1. ZrB12 (space group Fm-3m), (001) surface, 7.4 Å film: DFT (LDA) vacuum work function 5.60 eV
2. rhombohedral chromium(III) fluoride (space group R-3c), Co_{Cr} center, 1 in 8: DFT-PBEsol M_tot per cell 21 μB, maximum local spin moment 2.365 μB
3. rhombohedral ordered In0.8Al0.2P0.6Sb0.4(11-20) (space group R3m), 8.6 Å film: PBE0 calculated lowest direct bandgap 2.334 eV
4. hexagonal tantalum diselenide (space group P63/mmc), nanosheet, 5 layers: DFT (LDA) vacuum work function 5.68 eV [experimental value: TaSe2 (P63/mmc): work function = 5.5 eV (film, 4 layers, in-situ ultraviolet photoemission)]
5. In2GaAlN4 (space group P3m1), neutral In-on-Ga antisite (site 2 of 2), 48-atom cell, from the pure elements: PBE+D3 (remark: doubtful: it includes the strain energy of another functional's geometry) formation enthalpy 1.09 eV
6. tetragonal strontium hafnate(100), 5.7 Å film: DFT-PBE (remark: doubtful: it includes the strain energy of another functional's geometry) γ_surf 1.11 J/m^2
7. PdSe2 (space group Pa-3), (010) surface, 9.4 Å film: revPBE (remark: doubtful: it includes the strain energy of another functional's geometry) γ_surf -0.10 J/m^2
8. WC-type tantalum nitride(11-20), 10.2 Å film: DFT (LDA) electronic density of states near the Fermi level (within about 0.2 eV) 0.435 states/eV per atom
9. trigonal Bi7AsSe4 (space group P3m1), As_{Bi} (q = 0) center (site 2 of 7), 36-atom cell, from the pure elements: DFT (r2SCAN) (remark: doubtful: it includes the strain energy of another functional's geometry) formation enthalpy 0.10 eV
10. monoclinic InGa5Te6 (space group Cm), In_{Ga} (q = 0) center (site 2 of 5), 36-atom cell, from the pure elements: optB88-vdW (remark: doubtful: it includes the strain energy of another functional's geometry) formation enthalpy 0.32 eV
11. Mg2ZnO3 (space group I4/mmm), (001) surface, 19.0 Å film: DFT (LDA) E_vac − E_VBM 4.60 eV
12. rhombohedral Na3CuO2 (space group R-3c), Co_{Cu} center, 1 in 4: PBEsol+U M_tot per cell 2 μB, maximum local spin moment 1.853 μB
13. NaBi4O6I (space group P6/mmm): DFT (r2SCAN) volume 25.5 Å^3/atom
14. antifluorite sodium selenide (space group Fm-3m): DFT (LDA) electron band mass 0.22 m_e
15. hexagonal Ba5Al5Pb (space group P-6m2), Sr_{Ba} center (5-fold site), 1 in 15: DFT-PBE electronic density of states near the Fermi level (within about 0.4 eV) 0.456 states/eV per atom
16. Pb4S3O (space group Pm): rVV10 calculated density 7.364 g/cc, mean nearest-neighbor separation 2.673 Å, a 5.993 Å, b lattice parameter 5.884 Å, unit-cell edge length c 6.017 Å, cell angle beta (conventional cell) 91.01 deg
17. marcasite-type nickel diantimonide(100), 10.4 Å film: DFT-PBE electronic density of states near the Fermi level (within about 0.2 eV) 0.352 states/eV per atom
18. 3R-molybdenum diselenide: rev-vdW-DF2 reciprocal of the direction-averaged inverse hole effective mass 0.836 m_e [experimental value: MoSe2 (P63/mmc): hole mass = 0.6 m_e (monolayer, 80 K, micro-ARPES)]
19. monoclinic arsenic triselenide (space group C2/m), nanosheet, 2 layers: PBE0@PBE electron affinity (EA) 3.95 eV
20. chalcopyrite MgSnAs2(110), 10.8 Å film: PBE+D3 E_vac − E_VBM 5.14 eV
21. monoclinic indium(I) iodide (space group C2/c), Cd_{In} center, 1 in 14: DFT (r2SCAN) substitutional energy 0.93 eV
22. Bi3SbS2Te4 (space group Cm): r²SCAN+D3(BJ) electron band mass 0.14 m_e
23. tetragonal CaMnSi(100) (space group P4/nmm), 3.9 Å film: DFT-PBE vacuum work function 2.67 eV
24. trigonal CdZn5O6 (space group P3m1), Al_{Zn} center (site 2 of 5), 1 in 20: LDA+U calculated HOMO-LUMO gap 0.000 eV